DFT results

| Compound | Space group | System | Functional | Remark | WF [eV] | measured |
|---|---|---|---|---|---|---|
| Ti2NbCN2 | Immm | (0 0 1) slab, film 9.1 angstroms in thickness | GGA-PBE | - | 3.08 | - |
| hcp Ni | - | (11-20) slab, film 7.5 angstroms in thickness | GGA-PBEsol | - | 4.57 | Ni (Fm-3m): work function 5 eV (approximate value, photoelectric) |
| Pd2HgCoO4 | C2/m | (1 0 0) slab, film 5.9 angstroms in thickness | GGA-PBE | - | 3.69 | - |
| ordered NiGe0.5Si0.5 | Pmm2 | (1 1 0) slab, film 6.8 angstroms in thickness | DFT-LDA | - | 4.83 | - |
| HfTe2 | P-3m1 | two-dimensional (2D) nanosheet, 2L | DFT-LDA | - | 5.05 | - |
| Nb5V2 | C2/m | (1 0 0) slab, film 4.6 angstroms in thickness | r2SCAN meta-GGA | - | 3.72 | - |
| alpha-Zr | P6_3/mmc | (11-20) slab, film 6.5 angstroms in thickness | GGA-PBE | - | 3.10 | Zr (P63/mmc): work function 4.05 eV (photoelectric measurement) |
| Sc2S2Se | I-4m2 | (100) surface, 5.7 Å film | GGA-PBE | - | 5.42 | - |
| MoRu3 | P63/mmc | (0001) surface, 8.6 Å film | r2SCAN meta-GGA | - | 4.63 | - |
| D03 Mn3Ge | - | (1 1 0) slab, film 8.0 angstroms in thickness | GGA-PBEsol | - | 4.68 | - |
| InBP2 | P3m1 | (11-20) slab, film 5.4 angstroms in thickness | GGA-PBE | doubtful | 4.95 | - |
| InSbTe3 | R3m | two-dimensional (2D) nanosheet, 3L | PBE+D3(BJ) | doubtful | 5.11 | - |
| MgCd | - | (110) film, about 8 Å thick | GGA-PBE | - | 3.81 | - |
| CoPt | P2/m | (0 0 1) slab, film 12.9 angstroms in thickness | r2SCAN meta-GGA | - | 5.26 | - |
| TaSi | P63/mmc | (0001) surface, 19.7 Å film | GGA-PBE | - | 4.77 | - |
| Rh | Fm-3m | (1 1 1) slab, film 8.8 angstroms in thickness | vdW-DF-C09 | - | 5.22 | work function 5.46 eV (single crystal, (111) face, recommended value from a review of measurements) |
| Pb3GeSn2 | Imm2 | (0 1 0) slab, film 13.9 angstroms in thickness | GGA-PBEsol | - | 4.28 | - |
| CaBe2Ge2 | P4/nmm | (1 0 0) slab, film 3.9 angstroms in thickness | RPBE+D3 | - | 3.67 | - |
| LiTlGe | P6_3mc | (10-10) slab, film 3.9 angstroms in thickness | GGA-PBEsol | - | 3.91 | - |
| NbSbF | R3m | (11-20) slab, film 4.6 angstroms in thickness | GGA-PBE | - | 3.66 | - |
| tetragonal GeAs | - | (1 0 0) slab, film 5.6 angstroms in thickness | WC | - | 4.80 | - |
| TiS | P-6m2 | (11-20) slab, film 6.4 angstroms in thickness | DFT-LDA | - | 4.03 | - |
| TaWS4 | C2/m | two-dimensional (2D) nanosheet, 2L | PBE+D3(BJ) | - | 5.88 | - |
| Co2PtAl | I4/mmm | (1 0 0) slab, film 7.3 angstroms in thickness | GGA-PBEsol | - | 4.80 | - |
| Zr2NbC2N | P-3m1 | (10-10) slab, film 8.4 angstroms in thickness | AM05 | - | 3.27 | - |
| Ni6Ge2P | P-62m | (10-10) slab, film 15.9 angstroms in thickness | GGA-PBEsol | - | 4.86 | - |
| CrB-type ZrSi | - | (1 1 0) slab, film 3.5 angstroms in thickness | GGA-PBEsol | - | 3.15 | - |
| RuPtGeSi | P21 | (001) surface, 9.9 Å film | r2SCAN meta-GGA | - | 4.48 | - |
| B2 ScRu | Pm-3m | (1 1 0) slab, film 13.6 angstroms in thickness | GGA-PBEsol | - | 3.76 | - |
| TiTa | Cmmm | (010) surface, 6.9 Å film | RPBE | - | 4.06 | - |
| BiSbSTe2 | - | neutral Sb-on-Te antisite (next to 1 Bi and 2 Sb) in a sheet, 20-atom cell | GGA-PBEsol | - | 5.27 | - |
| B2 NiMn | - | (1 1 0) slab, film 4.1 angstroms in thickness | GGA-PBEsol | - | 4.55 | - |